AgNi2Al3 [P2/m] by DFT (LDA) -> volume 13 Å³/atom
cubic barium chloride [Fm-3m] by AM05 -> computed smallest direct gap 6.009 eV
ordered PbS0.5Se0.5, sheet, under an in-plane biaxial strain of +2% by DFT (LDA) -> energy relative to the unstrained cell 9.286 meV/atom, mean in-plane stress, positive in tension 1.634 N/m
InGaSeTe [Ima2], (001) plane strained biaxially by -1.2% by DFT (LDA) -> computed smallest direct gap 0.428 eV
FeCoB2 [P21/m], +2% [100] uniaxial strain by PET-OMat-S (machine-learned potential) -> volume 8 Å³/atom
ScIn2GaO6 [P-6m2] by DFT-PBE -> static dielectric constant 15
MnCoSb2As2 [Pm] by DFT-PBE -> shortest distance from Mn to its first shell of neighbours 2.423 Å, longest distance from Mn to its first shell of neighbours 2.669 Å
LaSb2As3 [P-6m2] by DFT-PBE -> lowest optical phonon at the zone centre (negative if imaginary) -27.84 cm⁻¹
HfTaFe4 [P63mc], under biaxial strain of +1.5% in the (0001) plane, other dimensions fixed by DFT-PBE -> net magnetic moment 1.0 μB/atom
karrooite (magnesium dititanate), at 3 gigapascals by DFT-PBEsol -> computed band gap 2.8 eV; vs observed: MgTi2O5 (Cmcm) at ambient pressure: band gap 3.6 eV (298 K)
zircon-type lutetium orthovanadate [I41/amd] by PET-OMAD-S (machine-learned potential) -> volume 13 Å³/atom; vs observed: volume 12.80 Å³/atom (298 K, diffraction)
BAl2AsSb2 [P3m1] by DFT-PBE -> formation energy 0.0 eV/atom
Pb3SnNb2O9 [P-3m1], same cell size and shape as Ba3SnNb2O9 by DFT-PBEsol -> mean electron effective mass 0.45 m_e
brucite-type H2NiO2, (0001) plane strained biaxially by +1.5% by LDA+U -> largest spin moment on one atom 1.675 μB, energy relative to the unstrained cell 2.357 meV/atom, mean in-plane stress, positive in tension 3.857 GPa; vs observed: unstrained H2NiO2 (beta, brucite type, P-3m1): ordered moment 2 μB (powder, for Ni, neutron diffraction)
fcc titanium by DFT-PBE -> density of states within about 0.2 eV of the Fermi level 1.734 states/eV per atom, mean Fermi velocity 3.348 10⁵ m/s, Drude plasma energy (mean over directions) 5.735 eV, resistivity times mean free path, ρλ (mean over directions) 5.521 10⁻¹⁶ Ω m²; vs observed: Ti (P63/mmc): plasma energy 2.52 eV (Drude fit by eye to infrared optical constants)
silica (SiO2) [P6222] by MACE-MPA-0+D3(BJ) (machine-learned potential) -> energy relative to the C2/c structure 3.97 meV/atom